compound, space group, system, method, remark, result, experiment
tetragonal Zn4S3Se, P-4m2, at a pressure of 16 GPa, r2SCAN, without LO-TO splitting, top zone-centre optical mode 392 cm⁻¹, -
trigonal GaAl3As2Sb2, P3m1, -, r2SCAN, without LO-TO splitting, top zone-centre optical mode 369 cm⁻¹, -
Mn4GaAl, Cmmm, -2.4% biaxial strain in the (001) plane, r2SCAN+rVV10, -, atomic volume 10.9 Å³/atom, -
LuTaO4, Cmc21, -, MACE-MPA-0+D3(BJ) (machine-learned potential), -, wavenumber of the lowest-lying optical phonon at the Brillouin zone centre (negative if imaginary) 73.13 cm⁻¹, -
rhombohedral BeMn3Se4, R3m, lattice parameters set to BeZn3Se4 values, LDA, -, electronic density of states near the Fermi level (within about 0.2 eV) 0.648 states/eV per atom; spin polarization ratio near the Fermi energy -30.37 %; maximum spin magnetic moment on a single atom 3.950 μ_B, -
trigonal Ru4S3OCl4, P3m1, -, BEEF-vdW, doubtful: it relaxed to a cell whose proportions differ from the given one's by over 8%, magnetic moment per atom 0.18 Bohr magnetons per atom, -
hexagonal CrC2, P6/mmm, lattice parameters set to CrB2 values, HSE06, without LO-TO splitting, top zone-centre optical mode 450 cm⁻¹, -
rhombohedral GeSi8C, R3m, "biaxial ε_∥ = +0.5%, (10-10) plane", r2SCAN, -, c-axis lattice parameter 46.16 Å; mass per unit volume 2.768 g/cm^3; average nearest-neighbor distance ⟨d_NN⟩ 2.226 Å; minimum first-shell distance around Si 1.916 Å; maximum first-shell bond length around silicon 2.400 Å; ε_zz (z normal to the (10-10) plane) -0.300 %, -
monoclinic Mg2Sb3As, C2, -, r2SCAN, -, frequency of the highest optical mode at Γ in the computed cell 264.4 cm⁻¹; mixing energy relative to MgAs2 and MgSb2 in the I4122 structure 6.131 meV atom⁻¹, -
orthorhombic MgZn3O4, Cmmm, uniaxial strain ε = -2.4% along [100], r2SCAN, -, atomic volume 9.6 Å³/atom, -
rhombohedral Hg2Zn3S2Te3, R3m, -, PBEsol, -, ΔH_f -0.33 eV/atom, -
GeSe, Pmn21, -, LDA, doubtful, wavenumber of the lowest-lying optical phonon at the Brillouin zone centre (negative if imaginary) -29.15 cm⁻¹, -
monoclinic NaICl2, C2/c, -, r2SCAN, -, frequency of the highest optical mode at Γ in the computed cell 263.0 cm⁻¹, -
tetragonal HgTe (mercuric telluride), P4_2/mnm, -, PBEsol, -, atomic volume 36.8 Å³/atom, HgTe (F-43m): volume 34.01 Å³/atom (diffraction)
monoclinic MoInOCl4, C2, -, r2SCANh, -, magnetic moment per atom 0.14 Bohr magnetons per atom, -
trigonal SnGeSi, P-3m1, "biaxial ε_∥ = +3%, (0001) plane", r2SCAN, -, atomic volume 26.9 Å³/atom, -
monoclinic Sc4HfTiIr6, C2/m, "biaxial ε_∥ = -1%, (100) plane", r2SCAN, -, unit-cell parameter a 8.886 Å; unit-cell parameter b 6.745 Å; c-axis lattice parameter 6.869 Å; mass per unit volume 13.25 g/cm^3; average nearest-neighbor distance ⟨d_NN⟩ 2.723 Å; minimum first-shell distance around Sc 2.751 Å, -
monoclinic TeS2 (tellurium disulfide), C2, -, r2SCAN+rVV10, -, unit-cell parameter a 7.898 Å; unit-cell parameter b 4.174 Å; c-axis lattice parameter 4.914 Å; mass per unit volume 3.930 g/cm^3; average nearest-neighbor distance ⟨d_NN⟩ 2.206 Å; conventional unit-cell parameter β 90.19 °, -
AuPS2, Cm, "+2.4% uniaxial strain along [001], other dimensions held", HSE06+D3, without LO-TO splitting, top zone-centre optical mode 694 cm⁻¹, -
tetragonal SrBrCl, P4/nmm, 1:1 superlattice, r2SCAN, -, mass per unit volume 3.606 g/cm^3; average nearest-neighbor distance ⟨d_NN⟩ 3.101 Å; unit-cell parameter a 5.098 Å; c-axis lattice parameter 7.193 Å; average distance from Cl to its 4 nearest neighbors 3.063 Å; average distance from Br to its 4 nearest neighbors 3.178 Å, -
zinc-blende manganese mononitride, -, -, PBEsol, -, theoretical E_g 0.00 eV, -
tetragonal Au2Cu2InSn, I4mm, -, MACE-MPA-0 (machine-learned potential), -, atomic volume 18.7 Å³/atom, -
SrSnO3, Cmcm, -, PBEsol, -, mean high-frequency relative permittivity 4.372; isotropically averaged refractive index n(λ → ∞) 2.091, -
rhombohedral TiMoS4, R3m, -, GFN1-xTB (tight binding), doubtful: it relaxed to a cell whose proportions differ from the given one's by over 8%, single-crystal elastic constant C33 75.57 GPa; single-crystal elastic constant C44 5.20 GPa; Poisson's ratio (Voigt–Reuss–Hill average) 0.333, -
monoclinic SnPbGe3Si3, Pm, -, PBEsol, -, atomic volume 24.8 Å³/atom, -
monoclinic Al2In2PAs3, C2/m, "+3.6% (001) biaxial strain, out-of-plane dimension fixed", LDA, -, electronic density of states near the Fermi level (within about 0.2 eV) 0.454 states/eV per atom, -
trigonal Hf3Pt2SSe9, P3m1, uniaxial strain ε = -0.5% along [1-100], r2SCAN+rVV10, without LO-TO splitting, top zone-centre optical mode 307 cm⁻¹, -
Sr2YInAg2Se6, Cm, -, AM05, -, theoretical E_g 0.48 eV, -
rhombohedral MgCd3HgS5, R3m, -, r2SCAN, -, orientationally averaged effective hole mass (harmonic average) 0.375 m₀, -
monoclinic BaSnBiTaO6, Cm, -, PBEsol, -, wavenumber of the lowest-lying optical phonon at the Brillouin zone centre (negative if imaginary) 65.17 cm⁻¹; mean high-frequency relative permittivity 5.864; isotropically averaged refractive index n(λ → ∞) 2.422, -
trigonal BaMgPd2Zn2, P-3m1, -, r2SCAN, -, theoretical E_g 0.00 eV, -
C15 NbCo2, Fd-3m, +2% uniaxial strain along [111], r2SCAN, -, electronic density of states near the Fermi level (within about 0.2 eV) 1.496 states/eV per atom; strain energy E_s 5.455 meV atom⁻¹; uniaxial stress σ (positive in tension) 6.740 GPa, -